Computed values

With r2SCAN+rVV10, we obtain for TaB2PO8 (space group R3) a volume of 15 A^3/atom. Calculations on Mg2B3C (space group P-6m2) with r2SCAN, from the optical spectrum yield a Drude plasma frequency of 5.82 eV. With r2SCAN+rVV10, we obtain for LiBa2AgTe4 (space group P-4m2) a net spin moment of 0.0 μB/atom. Calculations on SrPdH (space group P4/mmm) with r²SCAN yield an intrinsic resistivity at 300 K of 11 μΩ cm. With GGA-PBEsol, we obtain for LiCaMg (space group Imma) (wavelength: 350, thickness: 10) a smallest eigenvalue of the plasma frequency tensor of 4.80 eV, an intermediate-to-maximum principal plasma frequency ratio of 0.89, an optical reflectivity at a wavelength of 350 nm of 50 %, a Q_LSP (−ε′/ε″) at 350 nm of 0.84, a lightness L* of 92 and a colour coordinate a* of -1. Calculations on Nb2Cd (space group Fmmm) with phonons alone in PBEsol, at 300 K yield an electron mean free path at 300 K of 4.9 nm. Experimentally, ZrB2 (P6/mmm) has a linear thermal expansion coefficient of 6.83 10⁻⁶/K (C32). Calculations on AlB2-type zirconium boride with r2SCAN, quasi-harmonic to first order yield a mean linear thermal expansion coefficient at 300 K from r2SCAN of 5.1 10⁻⁶/K, a r²SCAN mean coefficient of linear thermal expansion (CLTE) between 300 and 1000 K of 6.8 10⁻⁶/K and a r2SCAN-calculated mean Grüneisen constant at 300 K of 1.38. Calculations on Li2CoF4 (space group C2/m) with r2SCAN+U yield a theoretical density of 3.37 g/cm^3 and a decomposition energy ΔEd (compound minus competing phases) of 33 meV per atom. With r2SCAN+rVV10, we obtain for KNaBe2F6 (space group P-1) a lowest zone-centre optical mode frequency of 49 cm⁻¹ and a highest phonon frequency at Γ with the non-analytical term correction of 1018 cm⁻¹. With r2SCAN with independent particles and HSE06's gap, where absorption reaches 1 per μm, we obtain for YCuS2 (space group Pnma) (remark: by direct transitions alone, 0.28 eV above the indirect gap) an E(α = 1 μm⁻¹) of 2.95 eV. Calculations on Cr2Ir2C (space group R-3m) with r²SCAN yield a volume of 11 A^3/atom. With r2SCAN+D4, we obtain for WMo3Te6Se2 (space group P-6m2) a net spin moment of 0.0 μB/atom. With GGA-PBEsol, we obtain for Pb3SF4 (space group P2/m) a theoretical direct band gap of 1.78 eV. With HSE06+D3, we obtain for AgSbPoI2 (space group R3m) a net spin moment of 0.0 μB/atom. Calculations on Na2LiAlF6 (space group Pna2_1) with r2SCAN+rVV10 yield a theoretical band-gap energy of 7.9 eV. As measured, AgGaSiSe4 (orthorhombic) has a density of 5.003 g/cm³ (180 K, calculated from X-ray cell). With r²SCAN, we obtain for AgGaSiSe4 (space group Pc) a theoretical density of 4.90 g/cm^3, a decomposition energy ΔEd (compound minus competing phases) of 14 meV per atom and a cohesive energy of 3.45 eV/atom. Calculations on MgNi4O5 (space group I4/m) with r²SCAN yield a theoretical density of 6.21 g/cm^3, a decomposition energy ΔEd (compound minus competing phases) of 6 meV per atom and a cohesive energy of 4.99 eV/atom. Calculations on CuC4N3 (space group Ima2) with HSE yield a theoretical band-gap energy of 4.0 eV. With r²SCAN, we obtain for Sr2CdO2Cl2 (space group C2/m) (remark: without LO-TO splitting) a maximum zone-center phonon frequency (no LO-TO splitting) of 582 cm⁻¹. Calculations on Li2GeSe3 (space group Cmc21) with r²SCAN yield a heat of formation of -0.9 eV/atom. With r²SCAN, we obtain for Zr3Ru (space group P4/mmm) a spin polarization of the current (negative for minority spin) of 0.0 %, a lowest plasma frequency ωp along any direction of 3.87 eV, a ħω_p (largest principal component) of 5.16 eV, a ρλ product of 10.3 10⁻¹⁶ Ω m², a ρ0λ along the optimal transport axis of 8.8 10⁻¹⁶ Ω m² and a (ρλ)_max (worst axis) of 15.6 10⁻¹⁶ Ω m². With the Bethe-Salpeter equation (on r2SCAN's bands), we obtain for Sr2AlSbO6 (space group Fm-3m) a BSE binding energy of the lowest singlet exciton of 0.325 eV and a singlet–triplet energy gap ΔEST of 62.1 meV. With r2SCAN+rVV10, we obtain for Na2SrZnSb2 (space group Pmc2_1) a theoretical density of 4.45 g/cm^3, a decomposition energy ΔEd (compound minus competing phases) of -9 meV per atom and a cohesive energy of 2.64 eV/atom. Calculations on HfNbS4 (space group P2/m) with r²SCAN yield a net spin moment of 0.0 μB/atom. With r²SCAN, we obtain for delta-yttrium(II) hydride a phonon-limited resistivity at 300 K along the most conductive direction (r2SCAN) of 15.97 μΩ cm. Calculations on Rb2K2MgP2 (space group R-3m) (element: K) with r2SCAN+rVV10, harmonic yield a frequency of the lowest-lying optic mode at the Brillouin-zone centre (r²SCAN, imaginary taken as negative) of 41 cm⁻¹, a highest zone-centre mode frequency from r²SCAN, neglecting LO–TO splitting of 479 cm⁻¹, a lowest cell-doubling phonon frequency (r2SCAN, negative if imaginary) of 22 cm⁻¹, a largest imaginary phonon frequency (r2SCAN, given as negative, 0 if none) of 0 cm⁻¹, a phonon cutoff frequency from r2SCAN of 495 cm⁻¹ and a mode-averaged phonon frequency ω_avg from the r2SCAN meta-GGA of 128 cm⁻¹. Calculations on PtAu (space group P6_3/mmc) with GGA-PBEsol yield a heat of formation of 0.0 eV/atom. As measured, Sr3MoN4 (C2/c) has a volume of 18.70 Å³/atom (293 K, diffraction). Calculations on Sr3MoN4 (space group R3c) with r²SCAN yield a volume of 17 A^3/atom. Calculations on CaP3 (calcium triphosphide) (space group P-1) with HSE yield a theoretical band-gap energy of 0.3 eV. With GGA-PBEsol, we obtain for Ti2Ni4P3 (space group Amm2) a lowest plasma frequency ωp along any direction of 2.30 eV, a ħω_p (largest principal component) of 2.70 eV, a root mean square Fermi velocity of 2.40 10⁵ m/s, a ρλ product of 20.8 10⁻¹⁶ Ω m², a ρ0λ along the optimal transport axis of 19.3 10⁻¹⁶ Ω m² and a (ρλ)_max (worst axis) of 21.7 10⁻¹⁶ Ω m². Measurements on NaTaO3 (perovskite type, Pnma) find a density of 7.119 g/cm³ (X-ray cell volume). With r²SCAN, we obtain for NaTaO3 (sodium tantalum oxide) (space group R3m) a theoretical density of 6.81 g/cm^3 and a decomposition energy ΔEd (compound minus competing phases) of 15 meV per atom. Calculations on Th3OsGa2Al3 (space group P-62m) with r²SCAN yield a volume of 22 A^3/atom.